PBE predicts that ordered HgS0.25Se0.25Te0.5 (P3m1, No. 156) (+1.6% uniaxial strain along [0001]) has a volume of 33.1 Å³/atom.

r2SCAN gives MoPb2 (P6222) a volume of 22.1 Å³/atom.

PBEsol predicts that AuReO4 (I41/a, No. 88) has a volume of 13.6 Å³/atom.

PBE predicts that Li4AsCl (R-3m, No. 166) has a volume of 19.8 Å³/atom.

PBE predicts that HfZr4TiN6 (Cm, No. 8) (-1.2% biaxial strain in the (100) plane) has a volume of 11.5 Å³/atom.

SevenNet-0 (machine-learned potential) gives ordered AlAs0.75Sb0.25 (R3m, No. 160) a volume of 25.0 Å³/atom.

PET-OMAD-S (machine-learned potential) gives RuCo2NiSi8 (Cm, No. 8) a volume of 13.2 Å³/atom.

PBEsol gives La3Ag (P63/mmc) a volume of 28.8 Å³/atom.

PBE predicts that SrCePdO4 (I4mm, No. 107) has a volume of 14.6 Å³/atom.

PBEsol predicts that BAlAsSb (R3m, No. 160) has a volume of 20.5 Å³/atom.

LDA gives ZrPtS2Se2 (P2/m, No. 10) a volume of 20.8 Å³/atom.

PBE gives ScB4N5 (R3m, No. 160) a volume of 7.3 Å³/atom.

PBEsol gives SnHfSi2O8 (Imm2) a volume of 10.1 Å³/atom.

r2SCAN predicts that Ba6AgIn (P-6m2, No. 187) has a volume of 44.4 Å³/atom.

PBE predicts that C3Si (P-4m2, No. 115) has a volume of 8.1 Å³/atom.

MEAM (force field) gives Ni3Al4 (C2/m, No. 12) (+1% uniaxial strain along [010]) (remark: doubtful: it relaxed to a cell whose proportions differ from the given one's by over 8%) a volume of 14.0 Å³/atom.

PBE predicts that ordered Ga0.5Al0.5N (P3m1, No. 156) has a volume of 11.2 Å³/atom.

r2SCAN gives BaSnTi2O7 (Imma, No. 74) a volume of 12.4 Å³/atom.

PBEsol gives rock-salt sodium fluoride (Fm-3m, No. 225) a volume of 12.5 Å³/atom. Measurements on it find a volume of 12.49 Å³/atom (341 K, diffraction).

WC gives AlBN2 (P3m1, No. 156) a volume of 8.2 Å³/atom.

PBEsol predicts that Pb3Ti2SnO9 (P4/mmm, No. 123) has a volume of 12.6 Å³/atom.

PBE predicts that ordered Ba0.5Sr0.5HfO3 (Fm-3m, No. 225) has a volume of 14.6 Å³/atom.

PET-MAD-S 1.6 (machine-learned potential) gives ZnGeN2 (zinc germanium nitride) (R3m, No. 160) a volume of 11.5 Å³/atom. Measurements on ZnGeN2 (Pna21) find a volume of 11.40 Å³/atom (diffraction).

PET-OMat-S (machine-learned potential) gives MgZnO2 (R-3m) (+1.5% uniaxial strain along [11-20]) a volume of 10.0 Å³/atom.

LDA predicts that CrBr2 (P-3m1) (at 3 GPa) has a volume of 21.8 Å³/atom.

PET-OMAD-S+D3(BJ) (machine-learned potential) predicts that ordered Ge0.25Si0.75O2 (P3, No. 143) (at 3 GPa) has a volume of 14.8 Å³/atom.

AM05 predicts that In2PN (P3m1) (at 1 GPa) has a volume of 20.4 Å³/atom.

r2SCAN gives L10 NiFe (P4/mmm) a volume of 11.2 Å³/atom. In experiments on it, the volume is 11.49 Å³/atom (diffraction).

LDA gives AlGe2TaO6 (Fm-3m, No. 225) (at 8 GPa) a volume of 10.6 Å³/atom.

PBEsol predicts that In2Si2O7 (indium disilicate) (C2/m, No. 12) (-1% biaxial strain in the (001) plane) has a volume of 11.9 Å³/atom. Experimentally, unstrained In2Si2O7 (C2/m) has a volume of 11.89 Å³/atom (300 K, diffraction).

EAM (force field) gives Fe2PtPd (Pmmm, No. 47) a volume of 13.0 Å³/atom.

MACE-MPA-0 (machine-learned potential) gives Pd4GeSi (Pmmn) a volume of 14.9 Å³/atom.